First-principles data

Q: What does r2SCAN give for orthorhombic Al₅N₃O₃ (Pmm2, no. 25)?
A: The lattice constant a is 3.058 Å, the lattice parameter b is 9.285 Å and the cell length c is 4.369 Å.

Task: estimate the r2SCAN result for Cu substituting for Zn in CdZnSeTe (Pmn21) (1 in 8).
Answer: lattice constant a 4.254 Å, lattice parameter b 8.738 Å, cell length c 6.054 Å, mean distance between the dopant and its 4 nearest neighbours 2.484 Å and relative change in volume per atom -0.943 %

Q: What does r2SCAN give for the Al_Pt defect (next to 12 Pt) in cubic PdPt₇ (Fm3̄m, no. 225) (1 in 28)?
A: The lattice constant a is 7.856 Å, the mean distance between the dopant and its 12 nearest neighbours is 2.729 Å and the relative change in volume per atom is -0.449 %.

Q: What does r2SCAN+D3(BJ) give for the Bi_Se defect (site 4 of 5) in monoclinic Hf₄S₂Se₅Te (Pm, no. 6) (1 in 20)?
A: The lattice constant a is 6.481 Å, the lattice parameter b is 3.736 Å, the cell length c is 12.68 Å, the mean distance between the dopant and its 3 nearest neighbours is 3.020 Å and the relative change in volume per atom is 0.339 %.

Task: estimate the r2SCAN result for Cu2CdSiS2Te2 (Fmm2).
Answer: lattice constant a 8.194 Å, lattice parameter b 8.267 Å and cell length c 11.00 Å

Q: What does r2SCAN give for Hf2TiInN (P4/mmm)?
A: The lattice constant a is 4.527 Å and the cell length c is 4.055 Å.

Q: What does r2SCAN give for the Sb_Cd defect in tetragonal ZnCdMg₂Te₄ (I4̄2m, no. 121) (1 in 4)?
A: The lattice constant a is 6.492 Å, the cell length c is 25.29 Å and the relative change in volume per atom is 1.547 %.

Q: What does r2SCAN give for InGa2As2Sb (Cm)?
A: The lattice constant a is 13.94 Å, the lattice parameter b is 4.219 Å and the cell length c is 5.981 Å.

Task: estimate the r2SCAN result for In substituting for Ge (5-fold site) in ThIr2Ge2 (Cmme) (1 in 12).
Answer: lattice constant a 6.074 Å, lattice parameter b 6.066 Å, cell length c 10.13 Å, mean distance between the dopant and its 5 nearest neighbours 2.648 Å and relative change in volume per atom 1.690 %

Task: estimate the PBEsol result for the Hg_Al defect in cubic AlMn (Pm3̄m, no. 221) (1 in 16).
Answer: lattice constant a 2.933 Å, mean distance between the dopant and its 8 nearest neighbours 2.609 Å and relative change in volume per atom 2.016 %

Q: What does PBEsol give for rhombohedral Ti₈C₅ (R3̄m, no. 166)?
A: The lattice constant a is 6.075 Å and the cell length c is 14.73 Å.
As measured, it has a = 6.115, c = 14.9 Å (trigonal ordered).

Task: estimate the r2SCAN result for cubic AuV₆Si (Pm3̄, no. 200).
Answer: lattice constant a 4.768 Å

Q: What does HSE06 give for Cd substituting for Al (4-fold site) in CaAl2SiO6 (Cc) (1 in 8)?
A: The lattice constant a is 9.891 Å, the lattice parameter b is 8.649 Å, the cell length c is 5.330 Å, the mean distance between the dopant and its 4 nearest neighbours is 2.087 Å and the relative change in volume per atom is 3.920 %.

Q: What does r2SCAN give for the Pb_Al defect in monoclinic AlAg₃ (C2/m, no. 12) (1 in 8)?
A: The lattice constant a is 5.815 Å, the lattice parameter b is 5.818 Å, the cell length c is 8.571 Å, the mean distance between the dopant and its 12 nearest neighbours is 2.986 Å and the relative change in volume per atom is 2.556 %.

Q: What does r2SCAN give for tetragonal In₅AgTe₈ (P4̄2m, no. 111)?
A: The lattice constant a is 6.286 Å and the cell length c is 12.76 Å.
Measurements on it find a = 6.195, c = 12.419 Å (powder X-ray diffraction).

Task: estimate the r2SCAN result for monoclinic NbAsTe (C2/m, no. 12).
Answer: lattice constant a 6.493 Å, lattice parameter b 13.03 Å and cell length c 3.676 Å